Simulation summary

1. Al₂TeSe, nanosheet: HSE06 calculated min. direct gap 2.702 eV
2. hexagonal Sr₂Br₃I (P-6m2), +2.25% (10-10) biaxial strain: HSE06@PBE calculated min. direct gap 3.957 eV
3. trigonal B₂NP (P3m1), -1% (11-20) biaxial strain: HSE06@PBE calculated min. direct gap 1.775 eV
4. rutile MgF₂ (P4₂/mnm): WC calculated min. direct gap 6.770 eV [experiment: band gap 12.2 eV]
5. trigonal AgInAsCl (P3m1), +2% biaxial strain parallel to (0001), zero out-of-plane strain: r2SCAN calculated min. direct gap 0.619 eV
6. trigonal MgZnO₂ (P3m1), uniaxial [1-100] strain of -1.5%: HSE06@PBE calculated min. direct gap 3.438 eV [experiment: MgZnO2 (alloy, P63mc): band gap 4.5 eV (film)]
7. rhombohedral KBiO₂ (R-3m): BLYP calculated min. direct gap 1.740 eV
8. HfS2 (Pa-3): PBE+D3(BJ) calculated min. direct gap 0.663 eV
9. trigonal YAl₃Ga₂N₆ (P3m1): PBE calculated min. direct gap 1.174 eV
10. ScSbSe2Te (R3m): PBE+D3(BJ) calculated min. direct gap 0.627 eV
11. rutile-type FeF₂, using the MnF₂ cell parameters: r²SCAN+rVV10 calculated min. direct gap 1.155 eV
12. rhombohedral Pb₄SnS₅ (R-3m): HSE06 calculated min. direct gap 0.489 eV
13. tetragonal RbAgO (I4/mmm), using the KAgO cell parameters: HSE06@PBE calculated min. direct gap 2.977 eV
14. triclinic PbC₂O₄ (P-1), +1% biaxial strain parallel to (001), zero out-of-plane strain: rev-vdW-DF2 calculated min. direct gap 2.755 eV
15. B1 KBr: HSE06 calculated min. direct gap 5.456 eV [experiment: band gap 7.3 eV (threshold of recombination-luminescence excitation)]
16. trigonal In₂SeS (P3m1), under an applied pressure of 1.5 GPa: PBE0@PBE calculated min. direct gap 1.883 eV
17. Cu2GaAlSe4 (I-4): LDA calculated min. direct gap 0.274 eV
18. orthorhombic MgHf₂O₅ (Cmcm), under an applied pressure of 2.5 GPa: LDA calculated min. direct gap 4.897 eV
19. cubic perovskite LaAlO₃: PBE calculated min. direct gap 3.625 eV [experiment: LaAlO3 (perovskite, R-3c): band gap 5.6 eV]
20. hexagonal WMo₃Se₈ (P-6m2), +1% strain along [1-100], no Poisson relaxation: rev-vdW-DF2 calculated min. direct gap 1.231 eV
21. SnGeSSe, nanosheet, ε_biax = +2% in plane: PW91 calculated min. direct gap 1.339 eV
22. CuAu-ordered InGaP₂ (P-4m2): GW (G0W0@PBE) calculated min. direct gap 1.698 eV [experiment: InGaP2 (alloy, F-43m): band gap 1.9 eV (295 K)]
23. GaAlS3 (C2/m): PBEsol+D3(BJ) calculated min. direct gap 1.508 eV
24. orthorhombic WMo₃Te₈ (Imm2): rVV10 calculated min. direct gap 0.904 eV